{"formula": "Sc2InN3(100) surface", "sg": "C2/m", "case": "film thickness 4.7 Å", "xc": "GGA-PBE", "calculated band-gap energy [eV]": 0.00}
{"formula": "beta-magnesium chloride", "sg": "P-3m1", "case": "two-dimensional crystal, 3L", "xc": "rSCAN", "calculated band-gap energy [eV]": 6.52, "experimental value": "bulk MgCl2 (R-3m): band gap 7.5 eV (estimated from Cl K X-ray emission and absorption spectra)"}
{"formula": "Ti2CuAl", "sg": "Pmmm", "case": "(110) surface, 7.0 Å film", "xc": "GGA-PBEsol", "calculated band-gap energy [eV]": 0.00}
{"formula": "chalcopyrite zinc silicon phosphide(110) surface", "sg": "I-42d", "case": "film thickness 9.5 Å", "xc": "HSE06@PBE", "calculated band-gap energy [eV]": 1.70, "experimental value": "bulk ZnSiP2 (chalcopyrite, I-42d): band gap 2.07 eV"}